Calculated properties

Task: estimate the r2SCAN result for rhombohedral NaZn₄N₃ [No. 166].
Answer: volume 12.1 Å3/atom

Q: What does r2SCAN give for PtSbS [P213]?
A: The volume is 20.3 Å3/atom.

Task: estimate the r²SCAN+rVV10 result for orthorhombic LiTlTe [No. 62].
Answer: volume 27.1 Å3/atom

Experimentally, CaHI (P4/nmm) has a volume of 24.70 Å³/atom (diffraction).
Task: estimate the rev-vdW-DF2 result for tetragonal CaHI [No. 129].
Answer: volume 23.2 Å3/atom